[hybrid DFT (HSE06)] delafossite copper gallium oxide: theoretical smallest direct gap = 3.826 eV; vs experimental value: CuGaO2 (Pna21): band gap 1.47 eV (powder, diffuse reflectance absorption edge)
[GLLB-SC] Ba2ZrTiO6 (#38), +2.25% shear deformation between [010] and [100]: theoretical smallest direct gap = 5.217 eV
[GW (G0W0@PBE)] A-type yttrium oxide (#164): theoretical smallest direct gap = 5.906 eV; vs experimental value: Y2O3 (Ia-3): band gap 5.5 eV
[HSE06@PBE] Ge4S2SeTe (Pm), +2% biaxial strain in the (001) plane, other dimensions held: theoretical smallest direct gap = 1.298 eV
[DFT-PBEsol] Hf2TiO6 (I4/mmm), at 4 GPa: theoretical smallest direct gap = 1.493 eV
[GLLB-SC] phosphorus triiodide (#148), -1.5% uniaxial deformation along [1-100]: theoretical smallest direct gap = 3.365 eV
[DFT (LDA)] InGa3N4 (#31): theoretical smallest direct gap = 1.087 eV; vs experimental value: In0.25Ga0.75N (alloy, wurtzite, P63mc): band gap 2.71 eV (film, spectroscopic ellipsometry)
[DFT (LDA)] Al4TeSeS2 (P3m1): theoretical smallest direct gap = 1.165 eV
[DFT-PBEsol] Li2CdZnP2 (#160), -3% uniaxial deformation along [1-100]: theoretical smallest direct gap = 0.726 eV
[HSEsol] GeSi9 (#82), biaxially strained by -2.4% in the (001) plane, cell otherwise fixed: theoretical smallest direct gap = 1.524 eV
[hybrid DFT (HSE06)] scandium niobate (#65), +2.25% shear deformation between [001] and [100]: theoretical smallest direct gap = 3.570 eV; vs experimental value: ScNbO4 (P2/c): optical gap 4.8 eV (from a fit with excitons, not a Tauc plot, at room temperature, by diffuse reflectance, on a powder)
[DFT-PBEsol] Ba2ZrGeO6 (#38): theoretical smallest direct gap = 2.479 eV
[WC] Cs2AgYCl6 (Fm-3m): theoretical smallest direct gap = 4.060 eV
[LDA (VWN)] NaAgBr2 (#156): theoretical smallest direct gap = 1.449 eV
[GLLB-SC] CdZnTe2 (#156), -0.75% uniaxial deformation along [11-20]: theoretical smallest direct gap = 1.443 eV
[HSE06@PBE] ZrHfO4 (#115), at a pressure of 3 GPa: theoretical smallest direct gap = 6.367 eV
[hybrid DFT (HSE06)] Mg4S2SeTe (#156): theoretical smallest direct gap = 2.265 eV
[GW (G0W0@PBEsol)] HfZr2TiO8 (#35), -4.5% equibiaxial strain in (001): theoretical smallest direct gap = 4.584 eV
[DFT (LDA)] Li2TaNbO6 (#146): theoretical smallest direct gap = 3.528 eV
[DFT (r2SCAN)] 4H-silicon carbide (#186), -2.4% uniaxial deformation along [0001]: theoretical smallest direct gap = 3.817 eV; vs experimental value: unstrained SiC (3C, F-43m): smallest direct gap 6.0 eV (298 K)
[HSE06@PBE] lithium aluminum disulfide (#47): theoretical smallest direct gap = 1.531 eV
[hybrid DFT (HSE06)] GaAl7P8 (#6), +2% uniaxial deformation along [010]: theoretical smallest direct gap = 2.310 eV
[mBJ] AgPS3 (#12): theoretical smallest direct gap = 2.246 eV
[r²SCAN+rVV10] W2SSe3 (Pmn21), +1.8% shear strain between [100] and [010]: theoretical smallest direct gap = 1.359 eV
[HSE06@PBE] cadmium sulfide (#186), +1.5% equibiaxial strain in (10-10): theoretical smallest direct gap = 1.939 eV; vs experimental value: unstrained CdS (sphalerite, F-43m): band gap 2.42 eV (298 K)
[r²SCAN+rVV10] h-boron nitride (#194), -0.75% equibiaxial strain in (0001): theoretical smallest direct gap = 4.212 eV; vs experimental value: BN (hexagonal (layered), P63/mmc): smallest direct gap 6.42 eV (film, 300 K, photocurrent excitation spectroscopy)
[TPSS] HfTi3O8 (#65): theoretical smallest direct gap = 1.386 eV
[DFT (LDA)] Pb2Ge2Se3Te (#6): theoretical smallest direct gap = 0.493 eV
[DFT (r2SCAN)] K4SbTaO6 (P3), -4.5% uniaxial strain along [0001], other dimensions held: theoretical smallest direct gap = 3.701 eV
[HSE06@PBE] InGaAl2N4 (#8), -1.2% uniaxial deformation along [010]: theoretical smallest direct gap = 3.039 eV
[HSE06@PBE] Ge2SiN4 (#9), at a pressure of 4 GPa: theoretical smallest direct gap = 4.439 eV
[HSE06@PBE] wurtzite gallium arsenide: theoretical smallest direct gap = 1.244 eV; vs experimental value: GaAs (F-43m): band gap 1.42 eV (300 K, bulk)